First-principles data

[HSE] Cs2PbSnI6 in P-3m1, no. 164: calculated energy band gap = 2.66 eV; vs experiment: Cs2PbSnI6 (alloy, Pnma): band gap 1.35 eV (film, optical absorption onset)
[PBEsol+DMFT at 600 K] ScCrF5 in C2/c, double counting: following, kelvin: 600: share of the density of states projected onto magnetic ions at the poorer gap edge in dynamical mean-field theory (0 if there is no gap or a wide band sets it) = 1 %
[r2SCAN+U] KMnF3 (potassium trifluoromanganate) in I4/mcm, no. 140: maximum magnetic moment on an individual atom = 4.24 μB, volume magnetization μ_0M = 0.00 T, energy of the lowest non-ferromagnetic order relative to the ferromagnetic state = -30 meV per magnetic atom; vs experiment: KMnF3 (Pnma): ordered moment 4.8 μB (for Mn, give or take 0.2, at 10 K, by neutron diffraction, on a powder)
[r²SCAN] AcBeSi in P63/mmc, no. 194: total magnetic moment per atom = 0.20 Bohr magnetons per atom
[HSE] AgPaS3 in Cmcm: calculated direct gap E_g^dir = 1.06 eV
[r²SCAN] NiSb2 (nickel diantimonide) in Pnnm, no. 58: atomic volume = 21.1 Å^3/atom; vs experiment: volume 19.00 Å³/atom (diffraction)
[r²SCAN] Li2Cr3RuO8 in R3m, no. 160: atomic volume = 9.9 Å^3/atom
[r²SCAN] Li2HfN2 in P-3m1, no. 164: shear modulus = 128.7 GPa, Young's modulus = 298 GPa